{"compound": "La3TiAl2O9", "space_group": "P4/mmm", "system": "-1% [110] uniaxial strain", "method": "DFT-PBE", "net magnetic moment μ [μB/atom]": 0.05}
{"compound": "RbAgO", "space_group": "I4/mmm", "method": "HSE06@PBE", "calculated smallest direct gap [eV]": 2.981}
{"compound": "ordered In0.5Ga0.25Al0.25N", "space_group": "Cm", "method": "hybrid DFT (HSE06)", "calculated smallest direct gap [eV]": 1.801}
{"compound": "1T-tantalum diselenide", "system": "-4.5% biaxial strain parallel to (0001)", "method": "optB88-vdW", "atomic volume [Å^3/atom]": 21.1, "measured": "unstrained TaSe2 (P63/mmc): volume = 21.67 Å³/atom (diffraction)"}
{"compound": "NbWReS6", "system": "sheet, in-plane strain: +2.4%, biaxial", "method": "DFT (r2SCAN)", "calculated band gap Eg [eV]": 0.86}
{"compound": "GaAl2Sb3", "space_group": "P3m1", "system": "+2.4% biaxial strain in the (10-10) plane", "method": "PET-OMAD-S+D3(BJ) (machine-learned potential)", "atomic volume [Å^3/atom]": 28.8}
{"compound": "In3Al4P3As4", "space_group": "R3m", "method": "DFT-PBEsol", "CBM effective mass [m_0]": 0.09}
{"compound": "W3Mn3Pt2", "space_group": "P-6m2", "method": "MACE-MPA-0 (machine-learned potential)", "arithmetic mean of the Voigt and Reuss shear moduli [GPa]": 73.58, "modulus of elasticity (Hill average) [GPa]": 195.4, "elastic stiffness constant C11 [GPa]": 298.0, "elastic stiffness constant C12 [GPa]": 161.2, "elastic stiffness constant C13 [GPa]": 117.5, "elastic stiffness constant C33 [GPa]": 314.9}
{"compound": "ordered Ge0.1Si0.9", "space_group": "I-4m2", "system": "+1.6% [100] uniaxial strain", "method": "GFN1-xTB (tight binding)", "atomic volume [Å^3/atom]": 22.4}
{"compound": "LiTaO3", "space_group": "P4/mbm", "method": "DFT-PBEsol", "theoretical density [g/cm3]": 6.934, "average nearest-neighbour interatomic distance [angstrom]": 2.050, "a-axis lattice constant [angstrom]": 5.370, "c [angstrom]": 3.918, "smallest separation between any tantalum atom and another atom [angstrom]": 1.959, "measured": "LiTaO3 (R3c): density = 7.454 g/cm³"}
{"compound": "LaYPt4Si4", "space_group": "Cmmm", "method": "DFT (r2SCAN)", "distance from platinum to the furthest atom in its first coordination sphere [angstrom]": 2.740}
{"compound": "WMo6", "space_group": "Fmmm", "method": "EAM (force field)", "incompressibility [GPa]": 272}